First-principles data

Task: estimate the DFT (PBEsol) result for Ge2Si [P3m1] (-1.5% uniaxial strain along [11-20]).
Answer: calculated lowest direct bandgap 0.443 eV

Q: What does B3LYP give for 3R β-CuCNS [R3m]?
A: The calculated lowest direct bandgap is 4.132 eV.
In experiments on CuCNS (rhombohedral beta-CuCNS, R3m), the smallest direct gap is 3.84 eV (film, UV-vis absorption).

Q: What does RPBE give for rutile germanium dioxide (+0.8% (001) biaxial strain)?
A: The calculated lowest direct bandgap is 1.189 eV.
Experimentally, unstrained GeO2 (rutile, P42/mnm) has a band gap of 4.68 eV (10 K, optical absorption).

Task: estimate the GW (G₀W₀@PBEsol) result for orthorhombic GeSi₂ [Imma] (4.5 GPa).
Answer: calculated lowest direct bandgap 1.352 eV

Q: What does DFT (PBEsol) give for GeTiO3 [R-3]?
A: The calculated lowest direct bandgap is 1.530 eV.

Q: What does WC give for orthorhombic PbCdS₂ [Pmn2₁] (in the unit cell of PbCdSe₂)?
A: The calculated lowest direct bandgap is 1.260 eV.

Task: estimate the GLLB-SC result for a 2D sheet of ordered Hf₀.₅Zr₀.₂₅Ti₀.₂₅NBr.
Answer: calculated lowest direct bandgap 2.753 eV

Q: What does DFT (PBE) give for AlAs [F-43m] (on the lattice of AlP)?
A: The calculated lowest direct bandgap is 2.721 eV.
When unstrained AlAs (F-43m) is measured, the smallest direct gap is 3.1 eV.

Task: estimate the GLLB-SC result for trigonal ScGe₂SbS₅ [P3m1].
Answer: calculated lowest direct bandgap 1.340 eV

Q: What does PW91 give for diamond cubic Si [Fd-3m]?
A: The calculated lowest direct bandgap is 2.576 eV.
Experimentally, it has a smallest direct gap of 3.4 eV (diamond, approximate).

Q: What does r2SCAN meta-GGA give for SnSiO4 [Pnc2] (+3.38% shear strain between [001] and [010])?
A: The calculated lowest direct bandgap is 2.884 eV.

Task: estimate the HSE06+D3(BJ) result for trigonal ordered Cd₀.₅Hg₀.₅BeTe₂ [P3m1].
Answer: calculated lowest direct bandgap 1.473 eV

Task: estimate the r²SCAN+D3(BJ) result for InTe [P63/mmc].
Answer: calculated lowest direct bandgap 0.717 eV
When InTe (P63/mmc) is measured, the band gap is 2.1 eV (film, 1 layer, scanning tunnelling spectroscopy).

Q: What does DFT (PBE) give for monoclinic Ga₃Al₄P₂As₅ [Cm] (-3% (010) biaxial strain)?
A: The calculated lowest direct bandgap is 1.307 eV.

Q: What does GLLB-SC give for trigonal ordered SnS₁.₂₅Se₀.₇₅ [P3m1] (+3% (0001) biaxial strain)?
A: The calculated lowest direct bandgap is 1.363 eV.
As measured, unstrained SnS1.25Se0.75 (alloy, P-3m1) has an optical gap of 1.71 eV (300 K, piezoreflectance).

Q: What does r2SCAN meta-GGA give for tetragonal Cd₂HgS₃ [I4̄m2]?
A: The calculated lowest direct bandgap is 0.882 eV.

Task: estimate the PBE+rVV10L result for monoclinic Se₅O [C2].
Answer: calculated lowest direct bandgap 1.127 eV

Task: estimate the B3LYP result for orthorhombic copper antimony disulfide (CuSbS₂) [Pnma].
Answer: calculated lowest direct bandgap 2.286 eV
Measurements on CuSbS2 (Pnma) find a smallest direct gap of 1.41 eV (orthorhombic chalcostibite, powder, UV-VIS-NIR diffuse reflectance).

Task: estimate the PBE0@PBE result for 3R-indium monoselenide (uniaxial strain ε = +3% along [0001]).
Answer: calculated lowest direct bandgap 1.460 eV
In the lab, unstrained InSe (rhombohedral, R3m) shows a smallest direct gap of 1.35 eV.

Q: What does DFT (PBE) give for hexagonal ordered Sn₀.₅Si₀.₅C [P6₃mc]?
A: The calculated lowest direct bandgap is 2.080 eV.

Task: estimate the DFT (PBE) result for triclinic Al₇As₃PSb₃ [P1] (in the unit cell of Ga₇As₃PSb₃).
Answer: calculated lowest direct bandgap 1.510 eV

Q: What does PBE0@PBE give for tetragonal aluminum arsenate (AlAsO₄) [I4̄]?
A: The calculated lowest direct bandgap is 6.980 eV.

Q: What does HSEsol give for rhombohedral ordered Ba₀.₅Sr₀.₅O [R3̄m] (-1.5% (0001) biaxial strain)?
A: The calculated lowest direct bandgap is 3.910 eV.

Task: estimate the HSE06@PBE result for LiAgGeO3 [Pmm2] (-1% uniaxial strain along [001]).
Answer: calculated lowest direct bandgap 2.555 eV

Task: estimate the DFT (PBE) result for chalcostibite-type copper antimony diselenide.
Answer: calculated lowest direct bandgap 0.622 eV

Q: What does GW (G₀W₀@PBE) give for α-tungsten trioxide [P4/nmm] (-3% (110) biaxial strain)?
A: The calculated lowest direct bandgap is 1.172 eV.
In experiments on unstrained WO3 (P21/c), the smallest direct gap is 3.5 eV (direct optical gap, photoelectrochemical).

Q: What does optB88-vdW give for tetragonal ordered Mg₀.₅Zn₀.₅O [P4̄m2] (-1.5% (001) biaxial strain)?
A: The calculated lowest direct bandgap is 2.054 eV.
When Mg0.5Zn0.5O (alloy, P63mc) is measured, the band gap is 4.5 eV (film).

Task: estimate the HSE06@PBE result for hexagonal Ge₃Hf₃N₈ [P6̄].
Answer: calculated lowest direct bandgap 2.902 eV

Task: estimate the PBE+D3(BJ) result for rhombohedral indium phosphide (InP) [R3̄m].
Answer: calculated lowest direct bandgap 0.578 eV
When InP (zincblende, F-43m) is measured, the band gap is 1.42 eV.

Task: estimate the HSE06+D3(BJ) result for a sheet of GeSnI4 (-1.5% biaxial strain in its plane).
Answer: calculated lowest direct bandgap 3.035 eV

Task: estimate the DFT (PBE) result for LiInO2 [I41/amd].
Answer: calculated lowest direct bandgap 2.618 eV

Q: What does DFT-LDA give for tetragonal KLaTiO₄ [P4/nmm]?
A: The calculated lowest direct bandgap is 2.508 eV.
In experiments on it, the band gap is 4.09 eV (powder).